Computed values

MoReS3Se (space group Pm); PBE+D3(BJ); atomic volume 18 A^3/atom
ordered Y3Sc0.5In0.5N4 (space group C2/m), +1.5% uniaxial strain along [001]; GGA-PBE; atomic volume 14 A^3/atom
Nb4Zn3In6Si3 (space group Pmm2); PET-OMat-S (machine-learned potential); atomic volume 18 A^3/atom
PdAl2 (space group Fm-3m); GGA-PBEsol; atomic volume 17 A^3/atom
Au3PdSn4 (space group P2/m), +2% uniaxial strain along [100]; GGA-PBE; atomic volume 23 A^3/atom
WAl2 (space group Fm-3m); AM05; atomic volume 18 A^3/atom
MnCo7 (space group P4/mmm); GGA-PBEsol; atomic volume 10 A^3/atom
Ni (space group Im-3m); MEAM (force field); atomic volume 11 A^3/atom [experiment: Ni (Fm-3m): volume 10.94 Å³/atom (diffraction)]